First-principles data

Crystal	Space group	Method	Mean atomic volume [Å³ per atom]	lab value
hexagonal Si₂Y	-	r²SCAN+rVV10	18.9	volume = 17.71 Å³/atom (diffraction)
orthorhombic Hf₇Zn	Cmm2, no. 35	DFT (r2SCAN)	21.4	-